DFT results

When La4MgMo2O12 (lanthanum magnesium molybdenum oxide) (P-1, No. 2) is calculated with HSE06, the calculated band-gap energy is 1.9 eV.
When the intermetallic ScPdGa(201) surface (Pnma, No. 62) is calculated with r2SCAN, the vacuum work function is 3.7 eV.
When Dy5Co19P12 (dysprosium cobalt phosphide) (P-62m, No. 189) is calculated with r2SCAN, the shear modulus μ is 110 GPa and the Young's modulus is 278 GPa.
When ordered GeSe0.75S0.25 (P-1, No. 2) (light: sun, lifetime: 1, gap: HSE06, bands: semilocal, electron mobility: 140, shift: 0.24) is calculated with HSE06, with r2SCAN's spin-orbit correction and a shift set by hand (remark: with an input set by hand), the calculated energy gap of the cell's light-absorbing material is 1.68 eV. As measured, GeSe0.75S0.25 (alloy, Pnma) has a band gap of 1.27 eV (nanostructure, diffuse reflectance).
When LiSrCaGe3 (Fmmm) is calculated with the RPA on formation and cohesion (on r2SCAN's orbitals), the RPA formation energy is -0.56 eV atom⁻¹ and the E_coh (RPA) is 3.25 eV atom⁻¹.
We ran r2SCAN+U on CdFe(SO4)2 (C2/m, No. 12) and found that its shear modulus μ is 35 GPa and its Young's modulus is 90 GPa.
When CsY2CuS4 (Cmcm) is calculated with r2SCAN, the net magnetization is 0.0 Bohr magnetons per atom.
We ran r2SCAN, harmonic on rock-salt LaN (Fm-3m, No. 225) and found that its r2SCAN-calculated lowest optical vibrational frequency at Γ (minus sign for imaginary modes) is -196 cm^-1, its ω_max(Γ) (r2SCAN, no LO-TO splitting) is -196 cm^-1, its DFT (r2SCAN) frequency of the lowest-lying period-doubling lattice mode (imaginary taken as negative) is -79 cm^-1, its most negative vibrational frequency with the r2SCAN meta-GGA (0 if all frequencies are real) is -196 cm^-1 and its phonon cutoff frequency from r2SCAN is 511 cm^-1.